Q: What does MS-PBEl give for OsNiF6 (R-3)?
A: The density of electronic states g(E) within roughly 0.2 eV on either side of the Fermi level is 0.625 states/eV per atom, the spin polarization ratio near the Fermi energy is -100 % and the largest on-site spin moment is 1.730 μ_B.

Task: estimate the hybrid DFT (HSE06) result for ScPtCuTl (F-43m).
Answer: atomic volume 17.5 A^3/atom

Task: estimate the DFT-PBEsol result for ScAuSn (P-62m).
Answer: atomic volume 20.6 A^3/atom
In the lab, ScAuSn (F-43m) shows a volume of 22.04 Å³/atom (diffraction).

Q: What does MACE-MPA-0 (machine-learned potential) give for BaSrLaTaO6 (Cm) (+3% uniaxial strain along [001])?
A: The E_strained − E_unstrained is 6.745 meV per atom and the applied uniaxial stress (σ > 0 for tension) is 4.507 GPa.

Q: What does WC give for wurtzite manganese(II) sulfide (at 3 GPa) (remark: not the ground state; doubtful: differences from other cells or methods may come from unequal k-meshes, smearings or other settings)?
A: The largest on-site spin moment is 3.968 μ_B, the MCA energy (positive for easy-axis anisotropy) is -0.001 meV per atom, the E_MCA/V (easy axis positive) is -0.008 MJ/m³ and the element-resolved orbital moment for the most magnetic element is 0.014 μ_B.
As measured, MnS (wurtzite, P63mc) at ambient pressure has an ordered moment of 5 μB (for Mn).

Q: What does TASK give for Fe3GaSn2 (P6/mmm) (remark: not the ground state)?
A: The density of electronic states g(E) within roughly 0.2 eV on either side of the Fermi level is 0.366 states/eV per atom, the spin polarization ratio near the Fermi energy is -32.63 % and the largest on-site spin moment is 2.554 μ_B.

Q: What does MACE-MPA-0 (machine-learned potential) give for Cr4Fe (I4/m)?
A: The lowest zone-centre optic mode frequency (negative when imaginary) is 133.2 cm^-1.

Task: estimate the HSE12 result for ZrNbGe (P4/nmm).
Answer: calculated bandgap 0.00 eV

Q: What does PBEsol+SOC give for Fe2Pt7 (Fmmm)?
A: The density of electronic states g(E) within roughly 0.2 eV on either side of the Fermi level is 0.862 states/eV per atom, the largest on-site spin moment is 3.033 μ_B and the largest single-atom μ_orb (magnitude) is 0.063 μ_B.

Q: What does DFT (r2SCAN) give for MnRuBi3 (Cmmm)?
A: The atomic volume is 25.7 A^3/atom.

Task: estimate the mBJ result for ordered Ba0.25Ca0.75MgSbH (I4mm).
Answer: orientationally averaged effective hole mass (harmonic average) 0.550 m₀

Q: What does DFT (r2SCAN) give for Fe3GaN (Cmcm) (+0.5% biaxial strain in the (001) plane)?
A: The atomic volume is 10.9 A^3/atom.

Q: What does hybrid DFT (HSE06) give for Ag5F4I (I4/m)?
A: The strong-absorption edge at α = 10 × 10⁴ cm⁻¹ is 3.726 eV, the 589 nm reflectivity is 14.48 %, the real part of the complex refractive index at 589 nm is 2.228, the optical constant k at λ = 589 nm is 0.025, the real part of the complex refractive index at 193 nm is 1.755 and the optical constant k at λ = 193 nm is 1.072.

Q: What does optB88-vdW give for GaAlAs2 (R3m)?
A: The calculated direct gap Eg,dir is 1.003 eV.

Task: estimate the DFT (r2SCAN) result for Sc3InAl2N6 (Amm2) (remark: doubtful).
Answer: orientationally averaged effective hole mass (harmonic average) 0.589 m₀

Task: estimate the TM result for Rb2UBr6 (Fm-3m).
Answer: largest on-site spin moment 2.112 μ_B

Q: What does DFT-PBEsol give for MnZn12 (Im-3)?
A: The 589 nm reflectivity is 77.04 %, the real part of the complex refractive index at 589 nm is 2.836, the optical constant k at λ = 589 nm is 5.891, the real part of the complex refractive index at 193 nm is 0.389 and the optical constant k at λ = 193 nm is 1.752.

Task: estimate the GW (G₀W₀@PBE) result for magnesium titanate (P4mm).
Answer: calculated bandgap 4.56 eV
Measurements on MgTiO3 (geikielite, R-3) find a band gap of 3.7 eV.

Q: What does SevenNet-l3i5 (machine-learned potential) give for Heusler FeCo2Ge (Fm-3m) (-1% biaxial strain in the (110) plane)?
A: The E_strained − E_unstrained is 1.596 meV per atom and the mean biaxial stress (tension positive) is -2.166 GPa.

Q: What does DFT-PBEsol give for Sr5N2Se2 (C2/m) (+3% biaxial strain in the (001) plane, other dimensions held)?
A: The orientationally averaged effective hole mass (harmonic average) is 1.524 m₀, the E_strained − E_unstrained is 16.78 meV per atom and the mean biaxial stress (tension positive) is 3.322 GPa.

Task: estimate the DFT-PBEsol result for Cs2CeI6 (Fm-3m) (remark: without LO-TO splitting).
Answer: ω_max(Γ) 166 cm^-1

Q: What does DFT (r2SCAN) give for lithium scandate (R-3m)?
A: The me* is 0.60 m₀.

Task: estimate the SCAN+rVV10 result for Pb3SiO (Pm-3m).
Answer: density of electronic states g(E) within roughly 0.2 eV on either side of the Fermi level 0.210 states/eV per atom

Q: What does DFT (r2SCAN) give for BaAuBiSe3 (P21/m)?
A: The atomic volume is 29.3 A^3/atom.